[DFT-PBEsol] InScN2 (P4/mmm), +0.5% uniaxial strain along [110]: E_strain = 0.218 meV/atom, uniaxial stress σ (positive in tension) = 1.307 GPa
[DFT-PBE] NbSi4C3Ge2 (P3m1), at 12 GPa: density of states within about 0.2 eV of the Fermi energy = 0.344 states/eV per atom
[DFT-PBE] AlIn3P2As2 (Pmm2), +1.5% biaxial strain in the (001) plane: cell volume per atom = 26.7 A^3/atom
[DFT-PBEsol] NbTaY2O8 (C2), +1.5% uniaxial strain along [001]: unit cell dimension a = 7.006 Å, b = 10.86 Å, c = 5.122 Å, density = 6.603 g/cm³, mean nearest-neighbour (NN) spacing = 1.958 Å, minimum first-shell distance around O = 1.852 Å
[DFT-PBEsol] Ti4CaSrBa2O12 (I4/mmm), -3% biaxial strain in the (110) plane: calculated minimum vertical band gap = 1.805 eV
[DFT-PBE] NaVS2 (R3m): cell volume per atom = 18.4 A^3/atom; vs observed: volume 16.98 Å³/atom (diffraction)
[revPBE+D3(BJ)] AlBNSb (R3m) (remark: doubtful: it includes the strain energy of another functional's geometry): heat of formation = -0.18 eV per atom
[GLLB-SC] rock-salt SrSe (Fm-3m): hole effective mass mh* harmonically averaged over directions = 0.541 mₑ
[PW91] ZnMg2O3 (I4/mmm), +3% shear strain between [001] and [110]: calculated energy band gap = 2.48 eV
[BLYP] HfPbSi2O8 (Imm2): hole effective mass mh* harmonically averaged over directions = 1.771 mₑ
[DFT-PBEsol] SnFe3 (Fm-3m): wavenumber of the lowest-lying optical phonon at the Brillouin zone centre (negative if imaginary) = 177.9 cm⁻¹
[DFT-PBE] wurtzite AlN, at 6 GPa: unit cell dimension a = 3.103 Å, c = 4.969 Å, density = 3.284 g/cm³, mean nearest-neighbour (NN) spacing = 1.886 Å, minimum first-shell distance around Al = 1.886 Å, largest Al–ligand distance in the first coordination shell = 1.898 Å; vs observed: AlN (2H, P63mc) at ambient pressure: a = 3.11, c = 4.98 Å; AlN (hexagonal, P63mc) at ambient pressure: density 3.26 g/cm³ (theoretical)
[rev-vdW-DF2] SiC (P-6m2), +2% uniaxial strain along [1-100]: electron effective mass = 0.37 mₑ; vs observed: unstrained SiC (6H, P63mc): electron mass 0.69 m_e
[DFT-PBE] Zn4GeSi3N8 (P-4): cell volume per atom = 10.9 A^3/atom
[MACE-MPA-0 (machine-learned potential)] TiSiC2 (P63mc) (remark: without LO-TO splitting): highest-frequency Γ mode without LO–TO splitting = 625 cm⁻¹
[rigid-ion Morse (force field)] ZrSi3O8 (Fmm2), -1% uniaxial strain along [001]: E_strain = 0.513 meV/atom, uniaxial stress σ (positive in tension) = -0.751 GPa
[DFT-PBEsol] PbTe, nanosheet: mean nearest-neighbour (NN) spacing = 2.988 Å, geometric thickness (center to center of the outermost atoms) = 3.315 Å, unit cell dimension a = 4.546 Å, average nearest-neighbor distance at the 5-coordinate Te site = 3.182 Å
[PBE+U] NiPb2B2O6 (P2_1/c): net spin moment = 0.00 μ_B/atom
[PBE+D3(BJ)] SnTiSe4 (P-3m1): bulk modulus = 38 GPa
[MACE-MPA-0 (machine-learned potential)] TiZrO4 (P2/c), -1% biaxial strain in the (010) plane: E_strain = 1.673 meV/atom, ⟨σ∥⟩ (tension positive) = -2.013 GPa
[PET-OMat-S (machine-learned potential)] B27 TiSi, +1% biaxial strain in the (001) plane: cell volume per atom = 15.2 A^3/atom
[GW (G₀W₀@PBE)] SnGe3SSe3 (Pm), at 1 GPa: calculated energy band gap = 0.79 eV
[PET-OMat-S (machine-learned potential)] Hf3Ni4 (R-3): cell volume per atom = 15.2 A^3/atom
[DFT-PBEsol] Ga2InYO6 (R32): electron effective mass = 0.25 mₑ
[DFT-PBEsol] NbErO4 (I-4m2), +3% biaxial strain in the (001) plane: out-of-plane strain ε⊥ for the (001) orientation = -3.411 %
[MS2] cubic HfO2: cell volume per atom = 10.6 A^3/atom; vs observed: volume 11.15 Å³/atom (diffraction)
[PET-OMat-S (machine-learned potential)] NiCu3Al (R3m): C44 = 51.16 GPa, νH = 0.336, polycrystalline longitudinal sound velocity = 5.282 km/s, transverse acoustic velocity vT in polycrystalline form = 2.623 km/s, ΘD (elastic) = 380.7 K
[MACE-MPA-0 (machine-learned potential)] NbLuO4 (P2_1): arithmetic mean of the Voigt and Reuss shear moduli = 79.91 GPa, aggregate Young's modulus Y (VRH) = 208.8 GPa, νH = 0.306, polycrystalline longitudinal sound velocity = 6.115 km/s, transverse acoustic velocity vT in polycrystalline form = 3.232 km/s, ΘD (elastic) = 469.7 K
[DFT (r2SCAN)] Zn5S4Se (I-4m2), -2.4% biaxial strain in the (001) plane: electron effective mass = 0.18 mₑ
[PET-MAD-S 1.6 (machine-learned potential)] ZrHfO4 (Pc), +1% uniaxial strain along [001], other dimensions held: E_strain = 1.265 meV/atom, uniaxial stress σ (positive in tension) = 3.462 GPa
[DFT-PBEsol] Li2F (P-3m1), +1.6% uniaxial strain along [11-20]: E_strain = 0.343 meV/atom, uniaxial stress σ (positive in tension) = 1.056 GPa
[DFT (r2SCAN)] rutile-type NiF2: largest on-site spin moment = 1.704 Bohr magnetons; vs observed: ordered moment 2 μB (rutile, for Ni)